First-principles data

Within MACE-MPA-0 (machine-learned potential), orthorhombic Ru3Co [Pmm2, No. 25] is found to have a volume of 13.2 Å3/atom.
orthorhombic Mg2Zn3O5 [Imm2, No. 44] (uniaxially strained by -1% along [100]) was studied in rigid-ion Morse (force field), where its volume equals 11.8 Å3/atom.
Within PET-OMAD-S (machine-learned potential), bcc vanadium metal is found to have a volume of 12.9 Å3/atom. Experiment gives it a volume of 13.86 Å³/atom (diffraction).
Within DFT (PBEsol), rutile-type cobaltous fluoride is found to have a volume of 11.4 Å3/atom. Measurements on it find a volume of 11.69 Å³/atom (diffraction).
Within DFT (PBEsol), Nd2CuO4 [I4/mmm] is found to have a volume of 12.7 Å3/atom. In experiments on it, the volume is 13.53 Å³/atom (diffraction).
Within rSCAN, tetragonal CaCu2S2 [I4/mmm, No. 139] is found to have a volume of 16.7 Å3/atom.
Within DFT (PBEsol), Sr3HfSn2S9 [Cmmm] is found to have a volume of 24.4 Å3/atom.
rhombohedral copper thiogallate (CuGaS2) [R-3m, No. 166] (+3% equibiaxial strain in (0001)) was studied in SevenNet-l3i5 (machine-learned potential), where its volume equals 16.5 Å3/atom. When unstrained CuGaS2 (I-42d) is measured, the volume is 18.75 Å³/atom (diffraction).
Ba2TiPbO6 [P4/mmm] (at 5 GPa) was studied in SevenNet-0 (machine-learned potential), where its volume equals 14.2 Å3/atom.
Within DFT-LDA, hexagonal trilithium nitride (Li3N) [P6/mmm, No. 191] is found to have a volume of 10.8 Å3/atom. Experiment gives Li3N (P6/mmm) a volume of 11.36 Å³/atom (diffraction).
trigonal Al3GaN4 [P3m1, No. 156] was studied in DFT (PBEsol), where its volume equals 10.7 Å3/atom.
Within SevenNet-l3i5 (machine-learned potential), rhombohedral PbFe2TiO6 [R3, No. 146] (+1% equibiaxial strain in (0001)) is found to have a volume of 12.1 Å3/atom.
Within WC, CoNiAu2Sn4 [C2/m] (-4.5% biaxial strain in the (001) plane) is found to have a volume of 18.8 Å3/atom.
Within PET-MAD-S 1.6 (machine-learned potential), rutile-type beryllium difluoride is found to have a volume of 7.4 Å3/atom. Measurements on BeF2 (P6222) find a volume of 12.43 Å³/atom (diffraction).
tetragonal TaVO5 [I4mm, No. 107] (at p = 8 GPa) was studied in rev-vdW-DF2, where its volume equals 16.1 Å3/atom. Measurements on TaVO5 (Pnma) at ambient pressure find a volume of 16.19 Å³/atom (diffraction).
cubic dipalladium silicide (Pd2Si) [Fm-3m, No. 225] (+0.5% equibiaxial strain in (001)) was studied in BLYP, where its volume equals 16.7 Å3/atom. Experiment gives unstrained Pd2Si (P-62m) a volume of 13.94 Å³/atom (diffraction).
hexagonal Pr2NiAs2 [P6_3/mmc, No. 194] was studied in DFT (PBE), where its volume equals 23.2 Å3/atom.
Within DFT (PBEsol), α-moly disilicide [I4/mmm, No. 139] is found to have a volume of 13.3 Å3/atom. Measurements on MoSi2 (I4/mmm) find a volume of 13.42 Å³/atom (diffraction).
tetragonal Ag6InSn [P4/mmm, No. 123] was studied in r²SCAN+D3(BJ), where its volume equals 18.2 Å3/atom.
bcc elemental iron was studied in r2SCAN meta-GGA, where its volume equals 11.8 Å3/atom. In experiments on it, the volume is 11.78 Å³/atom (diffraction).
monoclinic K2O6BrCl [Cm, No. 8] was studied in SevenNet-l3i5 (machine-learned potential), where its volume equals 18.1 Å3/atom.
hexagonal WMoSe4 [P-6m2, No. 187] (at p = 4 GPa) was studied in rev-vdW-DF2, where its volume equals 19.2 Å3/atom.
BaAl4 [I4/mmm] (+1.5% biaxial strain in the (001) plane) was studied in r2SCAN meta-GGA, where its volume equals 24.2 Å3/atom.
tetragonal RuFe2Pd [P4/mmm, No. 123] (uniaxially strained by -0.8% along [100]) was studied in MACE-MPA-0 (machine-learned potential), where its volume equals 13.7 Å3/atom.
Within vdW-DF-cx, TiMo4Te6Se4 [P3m1] is found to have a volume of 23.3 Å3/atom.
Within DFT (PBEsol), SnGe3Si12 [R3m] (-1.5% biaxial strain in the (0001) plane) is found to have a volume of 20.8 Å3/atom.
Within DFT (PBE), trigonal SrAl2Si2 [P-3m1, No. 164] (at p = 3 GPa) is found to have a volume of 21.8 Å3/atom.
orthorhombic NbOS [Cmmm, No. 65] was studied in DFT (PBEsol), where its volume equals 15.2 Å3/atom.
Cs2Sn2Cl3Br3 [P4mm] (+1.6% biaxial strain in the (110) plane) was studied in PET-OMAD-S+D3(BJ) (machine-learned potential), where its volume equals 35.0 Å3/atom.
Within DFT (PBE), orthorhombic SrAg2ZrTe4 [Cmm2, No. 35] is found to have a volume of 32.8 Å3/atom.
tetragonal Y2VCrO6 [P4/mmm, No. 123] was studied in DFT (PBE), where its volume equals 11.2 Å3/atom.
Within SevenNet-0 (machine-learned potential), orthorhombic HfNbTi2O8 [Cmm2, No. 35] is found to have a volume of 11.6 Å3/atom.